When HfZrO4 [I41/a] is calculated with PBE, the cell volume per atom is 11.4 Å³ per atom.
We ran PET-OMAD-S (machine-learned potential) on monoclinic Ag1 Li1 Lu2 S4 [#6] and found that its cell volume per atom is 20.9 Å³ per atom.
When orthorhombic Hf3 Se8 W1 [#25] is calculated with PBE+D3(BJ), the cell volume per atom is 22.9 Å³ per atom.
We ran r2SCAN on α-BiFeO₃ (remark: not the ground state; doubtful) and found that its cell volume per atom is 12.7 Å³ per atom. In experiments on it, the volume is 12.48 Å³/atom (diffraction).
We ran PBEsol on CdHgTe2 [P3m1] and found that its cell volume per atom is 34.5 Å³ per atom.
We ran PBEsol on tetragonal Ge1 Sn1 [#119] and found that its cell volume per atom is 28.6 Å³ per atom.
We ran PBE+D3(BJ) on trigonal Bi1 C2 V1 [#156] and found that its cell volume per atom is 15.3 Å³ per atom.
When orthorhombic Al2 Co1 Ni1 [#25] is calculated with PET-OMat-S (machine-learned potential), the cell volume per atom is 12.4 Å³ per atom.
We ran PET-OMat-S (machine-learned potential) on tetragonal Ge3 Si1 [#115] and found that its cell volume per atom is 22.9 Å³ per atom.
When monoclinic Al2 F10 Fe1 Mn1 [#12] is calculated with PBEsol, the cell volume per atom is 12.0 Å³ per atom.
We ran PET-OMAD-S+D3(BJ) (machine-learned potential) on monoclinic Bi2 In1 Sb3 Te9 [#8] and found that its cell volume per atom is 30.0 Å³ per atom.
When face-centered cubic Au is calculated with r2SCAN+rVV10, the cell volume per atom is 17.2 Å³ per atom. As measured, Au (Fm-3m) has a volume of 16.96 Å³/atom (diffraction).